DFT results

crystal  space group  functional  atomic volume [Å³ per atom]  experiment
Ba6BiSe2At3  C2/m  r2SCAN+rVV10  42.2  -
AuRh₆Ti₅  #71  r²SCAN  14.8  -
IrLa₂Ni₃Sb₄  #115  r²SCAN  20.7  -
La₄Pd  #87  r²SCAN  33.0  -
O₆ScSr₂Ta  #225  r²SCAN  13.2  -
Ga₉MgZr₂  #123  r²SCAN  17.2  -
MgSi  P21/m  r²SCAN  19.1  -
Al₃PdSc₂  #166  r²SCAN  17.4  -
TaFeCoAl  F-43m  r²SCAN  13.0  -
F₄Ge  #217  r2SCAN+rVV10  14.6  volume 16.50 Å³/atom (diffraction)
BaCuPaS4  P21/m  r²SCAN  23.2  -
Ca2CeF8  C2/m  r²SCAN  12.5  -